At the DFT (r2SCAN) level, ordered In1.5Al0.5TlSb3 in C222 shows an atomic volume of 34.9 Å³/atom.
According to DFT (PBE), ordered Hf0.5Zr0.5N in C2/m (uniaxial strain ∥ [001]: -1.5%) has an atomic volume of 11.9 Å³/atom.
According to DFT (LDA), ordered Ge0.5SiSn0.5C in Imm2 (under biaxial strain of -0.75% in the (010) plane) has an atomic volume of 14.5 Å³/atom.
Experiment gives KMgF3 (Pm-3m) a volume of 12.70 Å³/atom (diffraction). According to DFT (PBEsol), perovskite KMgF3 in Pm-3m has an atomic volume of 12.7 Å³/atom.
According to DFT (PBEsol), Ga4Br7 in R-3m has an atomic volume of 30.3 Å³/atom.
According to GFN1-xTB (tight binding), ordered Al0.5Ga0.5P in P-4m2 (uniaxial strain ∥ [110]: -2.25%) has an atomic volume of 21.8 Å³/atom.
According to PBE+U, Ba2Mg2NiF10 in C2/m has an atomic volume of 13.8 Å³/atom.
According to PET-MAD-S 1.6 (machine-learned potential), PdAuSn8 in C222 (at 8 GPa) has an atomic volume of 22.3 Å³/atom.
In the lab, unstrained Ga2Se3 (Cc) shows a volume of 24.56 Å³/atom (diffraction). At the DFT (PBEsol) level, beta-Ga2Se3 (under biaxial strain of -1.5% in the (001) plane) shows an atomic volume of 23.9 Å³/atom.
Experimentally, unstrained Tl3AsS3 (R3m) has a volume of 26.41 Å³/atom (diffraction). At the DFT (PBEsol) level, Tl3AsS3 in R3m (under biaxial strain of +2% in the (11-20) plane) shows an atomic volume of 26.3 Å³/atom.
At the SevenNet-l3i5 (machine-learned potential) level, WGeSi in I4mm (under biaxial strain of +1.5% in the (001) plane) shows an atomic volume of 14.9 Å³/atom.
According to DFT (r2SCAN), ordered Mg0.75Zn0.25O in Pm-3m (at 15 GPa) has an atomic volume of 8.7 Å³/atom.
At the DFT (PBEsol) level, MoNbTi2O8 in C2/m shows an atomic volume of 10.9 Å³/atom.
According to PET-OMAD-S (machine-learned potential), ordered Mg0.5Zn0.5O in P4mm (uniaxial strain ∥ [001]: +0.75%) has an atomic volume of 9.6 Å³/atom.
At the PBE+U level, Sr3CrAlO6 in R-3c shows an atomic volume of 13.3 Å³/atom.
At the SevenNet-l3i5 (machine-learned potential) level, cubic perovskite PbMoO3 in Pm-3m shows an atomic volume of 13.8 Å³/atom.
According to DFT (PBEsol), CoNi6Cu in P4/mmm (uniaxial strain ∥ [001]: -1.6%) has an atomic volume of 10.4 Å³/atom.
At the PET-MAD-S 1.6 (machine-learned potential) level, SrC2N2Se2 in C2/c shows an atomic volume of 20.8 Å³/atom.
According to DFT (PBEsol), ordered Ge0.75Si0.25 in R3m has an atomic volume of 22.0 Å³/atom.
According to PET-OMat-S (machine-learned potential), TaVMoO8 in Cm (uniaxial strain ∥ [001]: +1%) has an atomic volume of 13.8 Å³/atom.
According to DFT (PBEsol), PbSnSeTe in P4/mmm (+1.5% biaxial strain in the (001) plane) has an atomic volume of 30.9 Å³/atom.
At the DFT (PBE) level, AgBiO2 in R-3m shows an atomic volume of 15.9 Å³/atom.
At the PBE+D3(BJ) level, InAlSe3 in Cm shows an atomic volume of 23.8 Å³/atom.
At the PET-OMat-S (machine-learned potential) level, ordered Cd0.5Zn0.5S0.5Se0.5 in R3m shows an atomic volume of 24.8 Å³/atom.
According to rev-vdW-DF2, VGe2Sb in P3m1 (at 6 GPa) has an atomic volume of 20.6 Å³/atom.
According to MACE-MPA-0 (machine-learned potential), Pb2ZrTaO6 in P4/mmm has an atomic volume of 14.3 Å³/atom.
According to DFT (PBEsol), TiNiSi2 in Pmn21 (+1.6% biaxial strain in the (001) plane) has an atomic volume of 13.0 Å³/atom.
At the SevenNet-l3i5+D3(BJ) (machine-learned potential) level, Y3AlO6 in R3 shows an atomic volume of 12.7 Å³/atom.
Measurements on unstrained SiO2 (P6222) find a volume of 13.23 Å³/atom (diffraction). According to DFT (LDA), SiO2 in P6222 (+1% biaxial strain in the (10-10) plane) has an atomic volume of 13.5 Å³/atom.
At the PBE+U level, Na4CuNiF8 in I4/mcm shows an atomic volume of 13.5 Å³/atom.
According to DFT (r2SCAN), In2YAlN4 in I-4 has an atomic volume of 14.7 Å³/atom.
According to DFT (r2SCAN), BeCd4Se2Te3 in Cm (uniaxial strain ∥ [001]: +1%) has an atomic volume of 29.9 Å³/atom.